First-principles data

formula  symmetry  system  experiment  functional  remark  result
Ir<sub>4</sub>GeSi<sub>3</sub>  Pmc2<sub>1</sub>, orthorhombic  -  -  PBEsol  doubtful  DOS within ~0.4 eV of E<sub>F</sub> 0.416 states/eV per atom
scandium tantalate  I-4m2, tetragonal  N<sub>O</sub> (next to 1 Sc and 2 Ta), substitution level 1/20  -  SevenNet-0 (machine-learned potential)  -  substitution energy E<sub>sub</sub> 4.80 eV
Ag4Te3  R-3m  -  -  r2SCAN  -  atomic volume 24.7 Å3/atom
GaInN<sub>2</sub>  P3m1, trigonal  (11-20) surface plane, 6.6 Å thin film  -  PET-MAD-S 1.6 (machine-learned potential)  -  surface energy 1.41 J/m2
γ-gallium selenide  R3m, rhombohedral  nanosheet, 1L  GaSe (R3m): band gap = 3.5 eV (film, doped, 1 layer, 77 K, Scanning tunnelling spectroscopy)  HSE06@PBE  -  calculated band gap 2.86 eV
Al<sub>2</sub>Bi<sub>2</sub>Cu<sub>2</sub>S<sub>3</sub>Cl<sub>8</sub>  P6<sub>3</sub>/m, hexagonal  Pb<sub>Bi</sub>, substitution level 1/4  -  PBE+D3  -  calculated largest gap near E<sub>F</sub> 0.992 eV; calculated energy gap between occupied and unoccupied states 0.000 eV
ScInN2  R-3m  (11-20) surface, 6.5 Å film  -  PBEsol  -  average nearest-neighbor distance 2.116 Å; extent of the slab's atomic coordinates along the surface normal 4.743 Å; closest atom–atom distance 2.059 Å
TiTa<sub>2</sub>HfO<sub>8</sub>  Cmm2, orthorhombic  -  -  r2SCAN  -  magnetization M 0.17 μB/atom
fluorite-type strontium chloride  -  Vac<sub>Cl</sub>[0], 24 atoms per supercell  -  r2SCAN  -  M<sub>tot</sub> per cell 1 Bohr magnetons; largest atomic spin magnetic moment 0.026 Bohr magnetons
BaNaP  P-62m, hexagonal  -  -  B3LYP  -  calculated minimum direct band gap 2.053 eV
Sn<sub>2</sub>Mo  P6<sub>2</sub>22, hexagonal  (0001) surface plane, 7.4 Å thin film  -  SCAN  -  calculated band gap 0.00 eV
tetragonal zirconium dioxide  -  -  band gap = 5.8 eV (tetragonal)  PBE0  -  calculated band gap 6.48 eV
Pd2Si  P31m  -  -  RPBE  -  DOS within ~0.4 eV of E<sub>F</sub> 0.209 states/eV per atom
Al<sub>3</sub>GaIn<sub>2</sub>N<sub>6</sub>  P3m1, trigonal  Ge<sub>N</sub> (site 6 of 6), substitution level 1/18  -  r2SCAN  -  M<sub>tot</sub> per cell 1 Bohr magnetons; largest atomic spin magnetic moment 0.209 Bohr magnetons
InGa3AlP5  R3m  neutral P vacancy (site 3 of 5), 40-atom cell  -  r2SCAN  -  average outward relaxation of the first-neighbor shell around the defect -0.117 Å; max. displacement of host atoms 0.439 Å
Al4PAs3  Amm2  neutral H interstitial, 32-atom cell, from the pure elements  -  PET-OMat-S (machine-learned potential)  -  formation energy E<sub>f</sub> 1.35 eV
Zn<sub>4</sub>Se<sub>3</sub>O  P-43m, cubic  -  -  PBEsol  -  energy relative to the composition-weighted average of ZnSe and ZnO in their F-43m forms 108.7 meV/atom
Al<sub>3</sub>In<sub>3</sub>PAs<sub>5</sub>  Pmm2, orthorhombic  Vac<sub>As</sub>[0] (site 5 of 5), 24 atoms per supercell  -  PBE  doubtful  M<sub>tot</sub> per cell 0.406 Bohr magnetons; largest atomic spin magnetic moment 0.025 Bohr magnetons
Sc2BiSbSe4Te2  Cm  -  -  LDA  doubtful  m<sub>e</sub>* 0.86 m_e
FeBi<sub>2</sub>ScO<sub>6</sub>  R3, rhombohedral  Cd<sub>Bi</sub> (site 2 of 2), substitution level 1/6  -  PBEsol  doubtful: the moment doesn't fit the electron count, so bands are partly filled on this k-mesh  M<sub>tot</sub> per cell 12.75 Bohr magnetons; largest atomic spin magnetic moment 3.925 Bohr magnetons
Ti<sub>2</sub>Ge<sub>2</sub>SeS  P4mm, tetragonal  Ge<sub>Ti</sub>[0] (next to 4 Ge, 1 S and 4 Se), 24 atoms per supercell  -  LDA  -  average outward relaxation of the first-neighbor shell around the defect 0.053 Å; max. displacement of host atoms 0.132 Å
Cd<sub>4</sub>SSe<sub>3</sub>  Cm, monoclinic  Vac<sub>Cd</sub>[0] (site 1 of 4), 32-atom host supercell, chemical potentials taken from the elemental phases  -  RPBE  doubtful: it includes the strain energy of another functional's geometry  formation energy E<sub>f</sub> 2.83 eV
BiSb<sub>3</sub>Se<sub>2</sub>Te<sub>4</sub>  P1, triclinic  Vac<sub>Te</sub>[0] (site 1 of 4), 30-atom host supercell, chemical potentials taken from the elemental phases  -  PBE+D3(BJ)  -  formation energy E<sub>f</sub> 1.50 eV
Zr<sub>2</sub>Si<sub>2</sub>SO<sub>7</sub>  Cm, monoclinic  -  -  PBE  -  m<sub>e</sub>* 1.95 m_e
Ge4SSeTe2  Pmm2  -  -  SevenNet-l3i5 (machine-learned potential)  -  atomic volume 26.1 Å3/atom
InY<sub>3</sub>As<sub>2</sub>Br<sub>6</sub>  Fmmm, orthorhombic  -  -  WC  -  atomic volume 30.1 Å3/atom
CrSi  P213  neutral Cr vacancy, 32-atom cell  -  PW91  -  DOS within ~0.4 eV of E<sub>F</sub> 0.912 states/eV per atom
monoclinic hafnia  P2<sub>1</sub>/c, monoclinic  N<sub>O</sub> (3-fold site), substitution level 1/16  -  PBE  -  cell length a 5.174 Å; length of lattice vector b 5.204 Å; unit-cell edge length c 5.337 Å; mean distance between the dopant and its 3 nearest neighbours 2.125 Å; ΔV/V (per-atom volumes) 0.717 %
BiSn  -  (001) thin film, approximately 10 Å thick  -  LDA  -  WF 4.37 eV
RhPtO4  Cmmm  Bi substituting for Rh, 1 in 4  -  PBEsol  -  DOS within ~0.4 eV of E<sub>F</sub> 0.488 states/eV per atom
hexagonal close-packed zirconium  -  (0001) surface plane, 5.2 Å thin film  -  PBEsol  -  DOS within ~0.2 eV of E<sub>F</sub> 1.681 states/eV per atom
rhombohedral indium monoselenide  -  Ga<sub>In</sub> (site 1 of 2), substitution level 1/14  -  PET-OMAD-S+D3(BJ) (machine-learned potential)  -  substitution energy E<sub>sub</sub> -0.10 eV